First-principles data

## CsCl-type tin monotelluride
r2SCAN+rVV10 results
modulus of elasticity in shear: 6.0 GPa
Young's modulus (Y): 17.3 GPa
Poisson's ratio σ: 0.44
ρ: 7.14 g/cc
hydrostatic bulk modulus: 45.7 GPa
universal elastic anisotropy (A_U): 23
experimental value: SnTe (Fm-3m): shear modulus 19.7 GPa (ultrasonic pulse echo), Young's modulus 51.2 GPa (ultrasonic pulse echo), Poisson's ratio 0.267 (isotropic average of measured elastic constants); SnTe (cubic, Fm-3m): density 6.45 g/cm³, bulk modulus 44.7 GPa (single crystal, 150 K, from single-crystal elastic constants)

## Ag8As3S16Sb5 (P1)
DFT (r2SCAN) results
modulus of elasticity in shear: 19.0 GPa
Young's modulus (Y): 49.4 GPa
Poisson's ratio σ: 0.30
ρ: 5.21 g/cc
hydrostatic bulk modulus: 40.1 GPa
universal elastic anisotropy (A_U): 0.26